Simulation summary

Ti3S2Se4 (space group P3m1) by HSE06+D3(BJ) → computed band-gap energy 0.00 eV
Ga2AlNSb2 (space group P3m1) by hybrid DFT (HSE06) → DOS within ~0.2 eV of EF 0.114 states/eV per atom
nickel monosilicide (NiSi) (space group Pmmn) by MN12-SX → DOS within ~0.2 eV of EF 0.191 states/eV per atom, mean Fermi velocity ⟨vF⟩ 7.741 10⁵ m/s
MoZrTa2Si2 (space group Fmm2) by vdW-DF3-opt2 → DOS within ~0.2 eV of EF 0.649 states/eV per atom
NaGaS2 (space group I-42d), on the lattice of AgGaS2 by DFT (r2SCAN) → static dielectric constant 6.5
LaNi2P2 (space group I4/mmm), ε_biax = +1% in the (001) plane by r2SCAN+SOC → DOS within ~0.2 eV of EF 0.379 states/eV per atom, strain energy Es 2.080 meV atom⁻¹, average in-plane normal stress (+ tensile, − compressive) 2.168 GPa
gadolinium nickel borocarbide (GdNi2B2C) (space group I4/mmm) by hybrid DFT (HSE06) → net spin moment 1.27 μ_B/atom; vs lab value: saturation moment per atom 1.2 μB (single crystal, in a saturating field, 1.5 K, extraction magnetometry)
TaNiCo4 (space group F-43m) by PBEsol+DMFT → largest lasting magnetic moment of any d shell in the paramagnetic regime 0.475 μ_B, highest instantaneous on-site magnetic moment of the d electrons 1.507 μ_B, mass enhancement factor 1.828
ordered In0.4Sc0.2Al0.4N (space group R3m) by DFT (r2SCAN) → frequency of the lowest Γ-point optical mode (negative values denote imaginary frequencies) 58.25 1/cm, one-third of the trace of the high-frequency dielectric tensor 5.760, n_avg (long-wavelength limit, mean over directions) 2.400
Sc2AlTl (space group Fm-3m) by hybrid DFT (HSE06) → frequency of the lowest Γ-point optical mode (negative values denote imaginary frequencies) 139.0 1/cm
Ti5Ir (space group Cmmm) by DFT (r2SCAN) (remark: without LO-TO splitting) → highest Γ-point phonon frequency 276 1/cm
Nb3SeO8 (space group C2/m) by HSE06+D3(BJ) → computed band-gap energy 0.00 eV
NiSnF6 (space group R-3) by LAK → maximum local spin moment 1.806 μ_B
magnesium orthogermanate (Mg2GeO4) (space group Imma), uniaxially strained by +2% along [001], zero transverse strain by hybrid DFT (HSE06) → frequency of the lowest Γ-point optical mode (negative values denote imaginary frequencies) 157.7 1/cm
Ba2Ta2O7 (space group C2/m) by PET-OMAD-S (machine-learned potential) → cell volume per atom 19.6 Å3/atom
Mg2AuIn (space group Fm-3m) by MACE-MPA-0 (machine-learned potential) → elastic stiffness constant C11 53.86 GPa, elastic stiffness constant C12 54.38 GPa, elastic stiffness constant C44 30.04 GPa
monoclinic indium orthoniobate by DFT-PBEsol → cell volume per atom 12.0 Å3/atom; vs lab value: volume 11.96 Å³/atom (diffraction)
RuWCN (space group Amm2) by hybrid DFT (HSE06) → DOS within ~0.2 eV of EF 0.205 states/eV per atom
Zr2NbCo2 (space group Immm), +3.6% biaxial (001) strain at constant perpendicular cell length by DFT-PBEsol → DOS within ~0.2 eV of EF 0.938 states/eV per atom, strain energy Es 48.90 meV atom⁻¹, average in-plane normal stress (+ tensile, − compressive) 12.21 GPa
LiSO3F (space group C2/m) by r2SCAN+D3(BJ) → cell volume per atom 12.3 Å3/atom; vs lab value: volume 13.50 Å³/atom (diffraction)
SrHgO2 (space group P6_3/mmc) by DFT-PBEsol → formation enthalpy -1.75 eV per atom
Sr2SeI2 (space group P-3m1), lattice fixed to that of Sr2TeI2 by HSE06+D3 → frequency of the lowest Γ-point optical mode (negative values denote imaginary frequencies) 40.53 1/cm
K3La3S3Te2Se (space group Cm) by DFT-PBEsol → B0 34 GPa
KSrSb (space group P4/nmm) by rVV10 → conduction-band effective mass 0.21 m0
Au3NbSe3Te (space group R3m) by WC → formation enthalpy -0.30 eV per atom
hexagonal tungsten monocarbide (space group P-6m2), ε_biax = +3% in the (11-20) plane by DFT-PBEsol (remark: without LO-TO splitting) → highest Γ-point phonon frequency 585 1/cm
SbNS2Cl6 (space group Immm), external pressure of 1 GPa by HSE06+D3 (remark: without LO-TO splitting) → highest Γ-point phonon frequency 1591 1/cm
Fe2Pd4CuPt (space group Cmmm), external pressure of 16 GPa by PBEsol+DMFT → largest lasting magnetic moment of any d shell in the paramagnetic regime 2.917 μ_B, highest instantaneous on-site magnetic moment of the d electrons 3.037 μ_B
Y2TiIn2 (space group Immm) by DFT-PBEsol → longitudinal sound velocity vl (polycrystalline) 4.372 km s⁻¹, vt (polycrystal) 2.365 km s⁻¹, θD from the mean sound velocity 267.9 K
TiRuNiAl (space group F-43m) by DFT-PBEsol → mean Fermi velocity ⟨vF⟩ 3.280 10⁵ m/s
AlB2N3 (space group P3m1), +1% biaxial strain in the (11-20) plane by DFT (LDA) → cell volume per atom 7.3 Å3/atom
InB3N3As (space group P3m1) by RPA@r2SCAN → formation enthalpy 0.01 eV per atom